DFT results

Q: What does GGA-PBEsol give for NaIO<sub>3</sub> (sodium iodate) (Pmn2<sub>1</sub>, #31)?
A: The V/N is 17.1 A^3/atom.
Measurements on NaIO3 (Pna21) find a volume of 14.94 Å³/atom (diffraction).

Q: What does GGA-PBEsol give for BaPbTe<sub>2</sub> (R-3m, #166)?
A: The V/N is 37.6 A^3/atom.

Q: What does GGA-PBEsol give for In<sub>2</sub>TaTi<sub>3</sub> (P4/mmm, #123)?
A: The bulk resistivity × MFP, basal plane is 13.52 10⁻¹⁶ Ω m², the Poisson's ratio (Voigt–Reuss–Hill average) is 0.302, the longitudinal wave velocity of the polycrystalline aggregate is 4.753 km s⁻¹, the polycrystalline transverse sound velocity is 2.533 km s⁻¹ and the Debye temperature from elastic constants is 321.2 K.

Q: What does TASK give for ordered Mg<sub>0.2</sub>Cd<sub>0.8</sub>Se<sub>0.6</sub>Te<sub>0.4</sub> (R3m, #160)?
A: The hole conductivity effective mass (directional harmonic mean) is 0.386 m₀.

Q: What does GGA-PBEsol give for B<sub>6</sub>HfZr<sub>2</sub> (P6/mmm, #191)?
A: The formation energy per atom is -1.08 eV per atom.

Task: estimate the PET-MAD-S 1.6 (machine-learned potential) result for SrSe2 (C2/c).
Answer: V/N 29.5 A^3/atom

Task: estimate the PET-OMat-S (machine-learned potential) result for BaGeIn<sub>4</sub>Si<sub>2</sub> (P4/mmm, #123) (remark: doubtful: it relaxed to a cell whose proportions differ from the given one's by over 8%).
Answer: V/N 27.2 A^3/atom

Task: estimate the r²SCAN result for F<sub>6</sub>NiPt (R-3, #148) (remark: without LO-TO splitting).
Answer: top zone-centre optical mode 587 cm⁻¹

Q: What does GGA-PBEsol give for CuPtSb<sub>2</sub> (P-3m1, #164)?
A: The formation energy per atom is -0.27 eV per atom.

Task: estimate the GGA-PBEsol result for Be<sub>5</sub>Co (F-43m, #216).
Answer: room-temperature resistivity 15.7 micro-ohm cm

Q: What does HSE06+D3(BJ) give for Bi2Te3-type indium sesquitelluride (+1.5% [11-20] uniaxial strain)?
A: The V/N is 29.1 A^3/atom.
Experiment gives unstrained In2Te3 (F-43m) a volume of 35.18 Å³/atom (diffraction).

Q: What does r²SCAN give for Zr<sub>3</sub>N<sub>4</sub> (trizirconium tetranitride) (R-3m, #166) (biaxially strained by +1.6% in the (0001) plane)?
A: The lowest optical phonon frequency at Γ (imaginary shown as negative) is 61.94 cm⁻¹.

Task: estimate the DFT-LDA result for ordered Sc<sub>0.5</sub>In<sub>0.5</sub>N (R-3m, #166).
Answer: hole conductivity effective mass (directional harmonic mean) 0.396 m₀, G<sub>VRH</sub> 128.3 GPa, Hill-averaged Young's modulus 320.1 GPa, elastic constant C<sub>11</sub> 407.7 GPa and elastic constant C<sub>12</sub> 121.9 GPa

Task: estimate the MS0 result for ordered Hg<sub>0.25</sub>Mg<sub>0.75</sub>Te<sub>0.5</sub>Se<sub>0.5</sub> (Cmm2, #35).
Answer: effective mass of electrons 0.16 m₀

Task: estimate the RPA@r²SCAN result for Ga<sub>3</sub>N<sub>4</sub>Y (Pmm2, #25).
Answer: formation energy per atom -0.74 eV per atom

Task: estimate the r²SCAN+D3(BJ) result for AlBr<sub>2</sub>Cl<sub>4</sub>Lu (P1, #1).
Answer: calculated band gap 4.74 eV